First-principles data

At the r²SCAN level, V4Ni2Rb2O13 (C2/m, #12) shows a highest spin magnetic moment among all atomic sites of 1.650 μ_B.

At the r²SCAN level, Nb4CN3 (Pm-3m, #221) shows a DOS near E_F (about ±0.2 eV) of 0.456 states/eV per atom, a G_Hill of 160.4 GPa, a VRH-averaged elastic modulus E of 412.9 GPa, an elastic stiffness c11 of 656.1 GPa, an elastic stiffness c12 of 155.7 GPa and an elastic stiffness c44 of 118.3 GPa.

According to GW (G0W0@PBE), h-BN (P63/mmc) (-1.5% biaxial strain in the (0001) plane) has a calculated direct band gap of 5.307 eV. As measured, BN (hexagonal (layered), P63/mmc) has a smallest direct gap of 6.42 eV (film, 300 K, photocurrent excitation spectroscopy).

According to GFN1-xTB (tight binding), SiGe (P63mc) has a mean atomic volume of 23.1 A^3/atom.

At the MACE-MPA-0 (machine-learned potential) level, Cu5In3O4 (Cm, #8) (pressurized to 3 GPa) shows a mean atomic volume of 15.7 A^3/atom.

At the SevenNet-0 (machine-learned potential) level, Ce2AsO2 (I4/mmm, #139) shows a lowest q = 0 optical phonon frequency ν_opt (minus sign if imaginary) of 57.11 1/cm.

At the PET-OMAD-S (machine-learned potential) level, delta-MoN (P63mc) (-1.5% biaxial strain in the (0001) plane, other dimensions held) shows a strain energy of 10.13 meV/atom and an average in-plane stress (tensile positive) of -11.48 GPa.

According to PBE0@PBE, AlGa4InN6 (P3m1, #156) (under uniaxial strain of -3% in the [0001] direction, other dimensions fixed) has a calculated direct band gap of 3.169 eV.

According to HSE06@PBE, SnZrPb2O6 (P4/mmm, #123) has a calculated direct band gap of 3.574 eV.

According to DFT-LDA, AlGaSb2 (P3m1, #156) has a G_Hill of 32.54 GPa, a VRH-averaged elastic modulus E of 81.81 GPa, an elastic stiffness c11 of 104.5 GPa, an elastic stiffness c12 of 36.44 GPa and an elastic stiffness c13 of 25.55 GPa.

At the vdW-DF-C09 level, 4H-ZnS (P63mc) (remark: without LO-TO splitting) shows a highest optical phonon frequency at Γ of 344 1/cm. Experiment gives ZnS (F-43m) a highest zone-centre phonon of 277 cm⁻¹ (Raman scattering at room temperature).

At the GGA-PBE level, Ga6CrTb2Ge2 (P4/mmm, #123) shows a lattice parameter a of 4.263 Å and a lattice constant c of 11.59 Å.